Task: estimate the r²SCANh result for RbInSe2 (rubidium indium diselenide) (I-42d).
Answer: calculated bandgap 2.36 eV

Q: What does r2SCAN meta-GGA give for CaCO3 (calcium carbonate) (C2/c)?
A: The calculated bandgap is 5.66 eV.

Q: What does r2SCAN meta-GGA give for MgZnMn3Ti3O12 (R3)?
A: The calculated bandgap is 0.91 eV.

As measured, AgAlS2 (chalcopyrite, I-42d) has a band gap of 3.13 eV.
Task: estimate the HSE06 hybrid DFT result for AgAlS2 (silver aluminum disulfide) (Pmn2_1).
Answer: calculated bandgap 1.43 eV

Q: What does HSE06 hybrid DFT give for Li2Ba2BeSi5O14 (C2)?
A: The calculated bandgap is 6.73 eV.

Q: What does HSE06 hybrid DFT give for LiCuO (P42/ncm)?
A: The calculated bandgap is 2.73 eV.

Q: What does r²SCAN+U give for CoTe2O5 (P-42_1m)?
A: The calculated bandgap is 2.84 eV.

Task: estimate the r²SCANh result for Li5TlO4 (I-42m).
Answer: calculated bandgap 3.18 eV

Measurements on LiGaS2 (Pna21) find a band gap of 4.15 eV (orthorhombic Pna21, single crystal, optical absorption).
Q: What does HSE06 hybrid DFT give for β-NaFeO2-type lithium gallium sulfide?
A: The calculated bandgap is 4.31 eV.

Task: estimate the r2SCAN meta-GGA result for YMoN3 (Pna2_1).
Answer: calculated bandgap 1.50 eV

Q: What does HSE06 hybrid DFT give for KNaAg2O4 (Pmmn)?
A: The calculated bandgap is 2.40 eV.

Q: What does HSE06 hybrid DFT give for LaTiTaO6 (P-31c)?
A: The calculated bandgap is 5.24 eV.